{"compound": "HfZrN2", "space_group": "P-6m2", "system": "(11-20) surface, 7.9 Å film", "method": "optB88-vdW", "work function [eV]": 3.97}
{"compound": "HfNb2VC4", "space_group": "I4/mmm", "system": "(100) surface, 4.4 Å film", "method": "optPBE-vdW", "remark": "doubtful: it includes the strain energy of another functional's geometry", "surface energy [J/m2]": 1.72}
{"compound": "fct CoPt", "method": "PET-OMat-S (machine-learned potential)", "volume [Å³/atom]": 13.4, "experiment": "volume = 13.34 Å³/atom (diffraction)"}
{"compound": "YIn3N4", "space_group": "Pm-3m", "system": "neutral N vacancy (next to 6 In), 32-atom cell, from the pure elements", "method": "PET-OMAD-S (machine-learned potential)", "formation energy [eV]": 1.14}
{"compound": "scheelite-type barium molybdate(VI)", "system": "Lu_Mo defect, 1 out of 4", "method": "DFT-PBEsol", "substitution energy [eV]": 5.07}
{"compound": "Ca2MnO4", "space_group": "Pbam", "system": "(010) surface, 4.6 Å film", "method": "PBEsol+U", "largest spin moment on one atom [μB]": 3.215}
{"compound": "IrLiSiTi", "space_group": "F-43m", "system": "Mg_Li defect, 1 out of 16", "method": "DFT-r2SCAN", "remark": "doubtful: the moment doesn't fit the electron count, so bands are partly filled on this k-mesh", "net spin moment of the cell [μB]": 0.778, "largest spin moment on one atom [μB]": 0.057}
{"compound": "As3Ga5InP3", "space_group": "Pmm2", "system": "Ge_As defect (site 1 of 2), 1 out of 6", "method": "BEEF-vdW", "substitution energy [eV]": 1.22}
{"compound": "BaF8Sr2Zn", "space_group": "P2/m", "system": "Va_F^× defect (3-fold site), 36 atoms per supercell", "method": "DFT-PBEsol", "net spin moment of the cell [μB]": 1, "largest spin moment on one atom [μB]": 0.169}
{"compound": "BaNb2O8Sn", "space_group": "C2/m", "method": "MACE-MPA-0 (machine-learned potential)", "bulk modulus [GPa]": 47}
{"compound": "Ag3Pt", "space_group": "Pm-3m", "system": "Al_Pt defect, 1 out of 8", "method": "vdW-DF2", "remark": "doubtful: it includes the strain energy of another functional's geometry", "substitution energy [eV]": -0.20}
{"compound": "Al3NiY", "space_group": "Pnma", "system": "(001) surface plane, d_slab = 21.1 Å", "method": "HSEsol", "remark": "doubtful: it includes the strain energy of another functional's geometry", "surface energy [J/m2]": 1.88}
{"compound": "BiO4Y", "space_group": "P2/c", "system": "(001) surface plane, d_slab = 10.9 Å", "method": "HISS", "remark": "doubtful: it includes the strain energy of another functional's geometry", "surface energy [J/m2]": 1.07}
{"compound": "2H-tin(IV) sulfide", "system": "As_Sn defect, 1 out of 9", "method": "HLE16", "calculated widest gap near the Fermi level [eV]": 1.180, "calculated gap between filled and empty levels [eV]": 0.000, "experiment": "undoped SnS2 (hexagonal, P-3m1): band gap = 2.3 eV"}
{"compound": "CdI2-type tin(IV) selenide", "system": "Bi_Se defect, 1 out of 18", "method": "DFT-r2SCAN", "remark": "doubtful: it includes the strain energy of another functional's geometry", "substitution energy [eV]": 1.88}
{"compound": "Pt2RuSc3", "system": "film, in (10-10) orientation,, film thickness ~12 Å, {211}-oriented with respect to the parent cubic axes, Ir in place of the outermost Pt", "method": "DFT-HSE06", "work function [eV]": 3.52}
{"compound": "AgAuCo2Sn4", "space_group": "C2/m", "method": "DFT-HSE06", "calculated band gap [eV]": 0.00}
{"compound": "Ta2VPd9", "space_group": "P4/mmm", "system": "neutral N interstitial, 24-atom cell", "method": "DFT-r2SCAN", "remark": "not the ground state", "spin polarisation near the Fermi level [%]": 23.04, "net spin moment of the cell [μB]": 3.915}
{"compound": "ordered Ba0.5Ca0.5Te2", "space_group": "P4/nbm", "system": "(100) surface plane, d_slab = 3.4 Å", "method": "N12", "calculated smallest direct gap [eV]": 0.827}
{"compound": "BaCu2Al", "space_group": "Pmmn", "system": "(010) surface, 10.4 Å film", "method": "TM", "remark": "doubtful", "density of states within about 0.2 eV of the Fermi level [states/eV per atom]": 0.660}
{"compound": "Nb3S8V", "space_group": "Imm2", "method": "rVV10", "density of states within about 0.4 eV of the Fermi level [states/eV per atom]": 0.600, "spin polarisation near the Fermi level [%]": -12.22, "largest spin moment on one atom [μB]": 1.010, "energy of mixing from NbS2 and VS2 in the P63/mmc structure [meV/atom]": 8.009}
{"compound": "ordered Cd0.5Hg0.5Se0.5Te0.5", "space_group": "R3m", "system": "(11-20) surface plane, d_slab = 4.5 Å", "method": "DFT-HSE06", "calculated smallest direct gap [eV]": 2.240}
{"compound": "Ca8In2Pt", "space_group": "P-1", "system": "Ag_In defect, 1 out of 6", "method": "DFT-HSE06", "density of states within about 0.4 eV of the Fermi level [states/eV per atom]": 0.596}
{"compound": "ordered Sn0.125Ge0.8125Si0.0625", "space_group": "Cm", "system": "Va_Ge^× defect (site 11 of 13), 32 atoms per supercell", "method": "DFT-PBEsol", "remark": "doubtful: it relaxed to a cell whose proportions differ from the given one's by over 8%", "density of states within about 0.4 eV of the Fermi level [states/eV per atom]": 0.206}